Simulation summary

compound, space group, system, theory, remark, result, measured
GaBiTe₂, R3̄m, -, r2SCANh, doubtful, theoretical E_g^dir 0.540 eV, -
orthorhombic GeS, Pnma, +1.8% shear strain between [100] and [010], HSE, -, theoretical E_g^dir 1.723 eV, "unstrained GeS (Pnma): smallest direct gap = 1.6 eV (single crystal, room-temperature absorption)"
BaCa2GaO4F, I4/mcm, -3% biaxial strain in the (001) plane, GLLB-SC, -, theoretical E_g^dir 7.634 eV, -
BaPdS₂, Cmcm, -3% biaxial strain in the (001) plane, rSCAN, -, theoretical E_g^dir 0.812 eV, -
Ag₂SiSeTe₂, Cmc2₁, -0.8% biaxial strain in the (100) plane, PBE0, -, theoretical E_g^dir 2.150 eV, -
LaYIn₂O₆, P4/mmm, -, evGW0@r2SCAN, -, theoretical E_g^dir 4.409 eV, -
HfZrSn2S8, C2/m, -1.2% biaxial strain in the (001) plane, HSE06@PBE, -, theoretical E_g^dir 1.190 eV, -
SnBi₄S₇, Cm, -3% uniaxial strain along [100], WC, -, theoretical E_g^dir 0.369 eV, -
KHTeO3, P-1, -, HSEsol, -, theoretical E_g^dir 4.714 eV, -
MgPb₃Hg₂Te₆, C2, -, r2SCAN0, -, theoretical E_g^dir 2.319 eV, -
Hf₄ZrS₈Te₂, C2/m, -, SCAN+rVV10, doubtful: the gap is so narrow that the bands may be crossed or inverted, theoretical E_g^dir 0.173 eV, -
CH₄N₂Te, P2₁2₁2, at 0.5 GPa, DFT-LDA, -, theoretical E_g^dir 1.956 eV, -
Cs₂KYBr₆, Fm3̄m, +2.4% biaxial strain in the (001) plane, HSE, -, theoretical E_g^dir 5.353 eV; strain energy 4.555 meV/atom; half-trace of the in-plane stress tensor (compression negative) 0.702 GPa, -
In₃GaSe₃S, Cm, +2% biaxial strain in the (100) plane, DFT-LDA, -, theoretical E_g^dir 0.145 eV, -
Ga₂Hf₂O₇, C2/m, -, GW (G₀W₀@HSE06), -, theoretical E_g^dir 4.991 eV, -
Pb₂Mg₂S₃Se, R3m, -, GW (G₀W₀@r2SCAN), -, theoretical E_g^dir 1.936 eV, -
Pb₃Cd₂S₃Te₂, R3m, +1.5% uniaxial strain along [1-100], HSE, -, theoretical E_g^dir 1.386 eV; strain energy 0.567 meV/atom; applied uniaxial stress (σ > 0 for tension) 0.503 GPa, -
orthorhombic tridymite (silicon(IV) oxide), C222₁, -2% uniaxial strain along [100], HSEsol, -, theoretical E_g^dir 7.408 eV, "unstrained SiO2 (P42/mnm): optical gap = 8.75 eV (single crystal, 290 K, optical absorption threshold)"
AgInTe2, I-42d, -, HSE12, -, theoretical E_g^dir 1.252 eV, "smallest direct gap = 1.12 eV (300 K, absorption)"
krypton, P6₃/mmc, at 8 GPa, HSE06+D3, -, theoretical E_g^dir 9.307 eV; hole conductivity effective mass (directional harmonic mean) 1.058 mₑ, Kr (Fm-3m) at ambient pressure: band gap = 11.59 eV
La4HF3Cl8, Imm2, at 1 GPa, r2SCAN+rVV10, -, theoretical E_g^dir 4.443 eV, -
As₄SiS₈, F4̄3m, at 4.5 GPa, TASK, -, theoretical E_g^dir 2.368 eV, -
W3Se3S2Te, Cm, -, TASK, -, theoretical E_g^dir 1.311 eV, -
Sc₂SeTe₂, R3m, -2.4% biaxial strain in the (0001) plane, HSE, -, theoretical E_g^dir 1.692 eV, -
Cd₂Mg₃Se₅, I4̄m2, -, r²SCAN, -, theoretical E_g^dir 2.068 eV, -
BaAl₂Ga₂O₇, P6₃/m, at 4.5 GPa, rev-vdW-DF2, -, theoretical E_g^dir 4.138 eV, -
C₂H₈N₄O₃, P2₁/c, at 2 GPa, TASK, -, theoretical E_g^dir 6.647 eV, -
BiNS₂F₆, Cmmm, +1.5% shear strain between [100] and [010], PBEsol+D3, -, theoretical E_g^dir 2.194 eV, -
Sb₂Ga₂SSe₅, Cm, -, r2SCAN+D3(BJ), -, theoretical E_g^dir 0.753 eV, -
CsAlAsH, P3m1, +2.4% biaxial strain in the (0001) plane, DD-r2SCANH, -, theoretical E_g^dir 2.859 eV, -
PbSnS₂, Amm2, -1% biaxial strain in the (001) plane, TASK, "doubtful: the k-points may have missed a band edge, or a crossing of bands", theoretical E_g^dir 1.868 eV, -
C16H22S8, P-1, -, r2SCANh, -, theoretical E_g^dir 1.663 eV, -